According to r2SCAN+rVV10, GaB4N3As2 in Cm has a mean electron mass of 0.53 m_e.
At the DFT (PBE) level, AuKF4 in I4/mcm shows a mean electron mass of 3.32 m_e.
At the GLLB-SC level, 10H-SiC in P3m1 shows a mean electron mass of 0.48 m_e. In experiments on SiC (α, wurtzite, P63mc), the electron mass is 0.6 m_e.
At the GLLB-SC level, GaB2N2P in P3m1 (at 8 GPa) (remark: doubtful) shows a mean electron mass of 0.33 m_e.
At the DFT (PBE) level, zinc-blende CdSe ((001)-plane biaxial strain: +2%) shows a mean electron mass of 0.05 m_e. Experimentally, CdSe (F-43m) has an electron mass of 0.119 m_e (film, doped, 10.5 nm, 4.2 K, cyclotron resonance).
According to DFT (PBE), BiNbLi2O6 in R3 has a mean electron mass of 0.66 m_e.
At the DFT-LDA level, β-HfNBr in R-3m shows a mean electron mass of 0.97 m_e.
At the DFT (PBE) level, ScAlO3 in C2/c shows a mean electron mass of 2.35 m_e.